First-principles data

When monoclinic ScB<sub>2</sub>N<sub>3</sub> (Cm) is calculated with PET-OMat-S (machine-learned potential) (remark: doubtful: it includes the strain energy of another functional's geometry), the formation enthalpy is -1.00 eV per atom.
When orthorhombic Cr<sub>2</sub>NiCAs (Amm2) is calculated with PBE, the formation enthalpy is -0.07 eV per atom.
We ran revPBE on tetragonal Ba<sub>2</sub>AsTaO<sub>6</sub> (P4/mmm) (remark: doubtful: it includes the strain energy of another functional's geometry) and found that its formation enthalpy is -2.25 eV per atom.
We ran SCAN on trigonal Ti<sub>3</sub>Ta<sub>5</sub>C<sub>4</sub> (P3m1) (remark: doubtful: it includes the strain energy of another functional's geometry) and found that its formation enthalpy is -0.57 eV per atom.
When triclinic In<sub>2</sub>Ga<sub>5</sub>As<sub>7</sub> (P1) is calculated with PET-MAD-S 1.6 (machine-learned potential), the formation enthalpy is -0.41 eV per atom.
When GeSc2S4 (I-4m2) is calculated with MACE-MPA-0 (machine-learned potential), the formation enthalpy is -1.33 eV per atom.
We ran r²SCAN on trigonal Pt<sub>2</sub>Al<sub>3</sub> (P-3m1) and found that its formation enthalpy is -1.10 eV per atom. When Pt2Al3 (P-3m1) is measured, the formation enthalpy is -475 kJ/mol (quoted from the de Boer and Pretorius compilations).
We ran PW91 on TiRh2CuAl8 (Cmmm) (remark: doubtful: it includes the strain energy of another functional's geometry) and found that its formation enthalpy is -0.38 eV per atom.